Highest zone-center phonon (calculated without LO-TO splitting): calculated and measured

danburite (CaSi2B2O8)
- calculated, DFT-r2SCAN: 1177 cm⁻¹
- experiment: 1175 cm⁻¹ (Raman)

As4S4 (C2/c)
- calculated, r²SCAN+rVV10: 381 cm⁻¹
- experiment: 383 cm⁻¹ (Raman)

R-Nb2O5 (C2/m)
- calculated, PET-OMat-S (machine-learned potential): 790.5 cm⁻¹
- calculated, DFT-HSE06: 842.7 cm⁻¹
- calculated, DFT-r2SCAN: 826 cm⁻¹
- experiment: 995 cm⁻¹ (N, 298 K)

KAuC2 (P4/mmm)
- calculated, DFT-PBEsol: 1990 cm⁻¹
- experiment: 1997 cm⁻¹ (powder, Raman)

fergusonite YNbO4 (C2/c)
- calculated, DFT-PBEsol: 798.6 cm⁻¹
- calculated, DFT-r2SCAN: 811 cm⁻¹
- calculated, DFT-HSE06: 830 cm⁻¹
- experiment: 832 cm⁻¹ (M fergusonite (monoclinic), Raman-active modes only, Raman spectroscopy)
- experiment: 815 cm⁻¹ (M fergusonite (monoclinic), powder, Raman-active modes only, Raman spectroscopy)

zinc-blende GaSb (F-43m)
- calculated, DFT-PBE: 210 cm⁻¹
- calculated, DFT (LDA): 228.3 cm⁻¹
- calculated, rev-vdW-DF2: 212 cm⁻¹
- experiment: 226 cm⁻¹ (by Raman scattering, on a bulk sample)
- experiment: 225.6 cm⁻¹ (zinc blende, Raman scattering)

B1 LiH
- calculated, DFT-PBEsol: 622.3 cm⁻¹
- calculated, DFT-HSE06: 607 cm⁻¹
- calculated, PBE0: 605 cm⁻¹
- experiment: 592 cm⁻¹ (zone-centre TO phonon)

Bi4Ge3O12 (I-43d)
- calculated, DFT-r2SCAN: 814 cm⁻¹
- calculated, r²SCANh: 833 cm⁻¹
- experiment: 816 cm⁻¹ (cubic eulytite, single crystal, 300 K, polarized Raman)

Li2W2O7 (P-1)
- calculated, DFT-r2SCAN: 981 cm⁻¹
- calculated, DFT-HSE06: 1010 cm⁻¹
- experiment: 966 cm⁻¹ (powder, Raman spectroscopy)

K2TeS3 (P21/c)
- calculated, r²SCAN+rVV10: 370 cm⁻¹
- experiment: 371 cm⁻¹ (far-infrared spectroscopy)

cuprite-type Ag2O (Pn-3m)
- calculated, WC: 568.1 cm⁻¹
- calculated, DFT-r2SCAN: 549.1 cm⁻¹
- calculated, DFT (LDA): 599 cm⁻¹
- experiment: 540 cm⁻¹ (powder, 300 K, far-infrared absorption)

BiNbO4 (Pnna)
- calculated, DFT-r2SCAN: 882 cm⁻¹
- calculated, DFT-HSE06: 907 cm⁻¹
- calculated, r²SCANh: 902 cm⁻¹
- experiment: 894 cm⁻¹ (powder, Raman scattering at room temperature)